1. VS2, 2D sheet, double layer, interlayer rotation 180°, S–S eclipsed across the interface: DFT-LDA (remark: doubtful) workfunction 6.34 eV
2. NiSi2 (Fm-3m): GGA-PBE unit-cell parameter a 5.445 Å, mass per unit volume 4.726 g/cc, mean NN distance 2.358 Å, average bond length from Ni to its 8 closest atoms 2.358 Å; vs observed: a = 5.406 Å (cubic Fm-3m, diffraction), density = 4.83 g/cm³ (cubic, 298 K)
3. ordered InP0.5As0.5 (P-4m2): PET-MAD-S 1.6+D3(BJ) (machine-learned potential) formation energy per atom -0.36 eV per atom
4. Cd3STeSe (Pmm2), 2/2 SL: PET-OMAD-S+D3(BJ) (machine-learned potential) volume 27.8 Å³ per atom
5. ordered Mg0.5Cd0.5O (P-4m2): PBE+D3 calculated electronic band gap 1.00 eV
6. Mg3SbAs (P2/c), 2/2 SL: PET-MAD-S 1.6 (machine-learned potential) isotropic shear modulus μ (Hill approximation) 18.65 GPa, VRH Young's modulus 49.68 GPa, Poisson's ratio (Voigt–Reuss–Hill average) 0.332, vL (polycrystal) 4.423 km/s, vt (polycrystal) 2.218 km/s, Debye temperature from elastic wave velocities 258.1 K
7. WS2, sheet, two layers, turned 180°, S over a hollow: DFT-LDA calculated electronic band gap 1.45 eV
8. PtSeTe, 2D sheet, bilayer, 180° twist, Te on top of Se: GGA-PBE (remark: doubtful) VBM depth below vacuum 5.60 eV